Simulation summary

| Crystal | Symmetry | System | Theory | Volume per atom [Å³/atom] | experiment |
|---|---|---|---|---|---|
| MoSi2-type Ti₂Pd | - | - | BEEF-vdW | 16.3 | volume 16.00 Å³/atom (diffraction) |
| Ag2InGaF6 | C2/m | - | PET-MAD-S 1.6 (machine-learned potential) | 13.5 | - |
| orthorhombic Rb₂K₃LiO₂Te | Pmm2 | - | SevenNet-0 (machine-learned potential) | 30.6 | - |
| Z-phase TaCrN | P4/nmm | +0.75% biaxial strain in the (001) plane | r2SCAN+rVV10 | 11.1 | - |
| GaAsO4 | I-4 | - | r2SCAN meta-GGA | 16.2 | GaAsO4 (P3121): volume 13.61 Å³/atom (173 K, diffraction) |
| Co4ZrTaSi4 | Cmmm | - | TM | 12.8 | - |
| tetragonal yttrium platinum nitride Y₂PtN₂ | I4/mmm | - | MACE-MPA-0 (machine-learned potential) | 15.3 | - |
| monoclinic strontium calcium selenide Sr₃CaSe₈ | P2 | uniaxial [001] strain of +2.4% | PET-MAD-S 1.6+D3(BJ) (machine-learned potential) | 28.0 | - |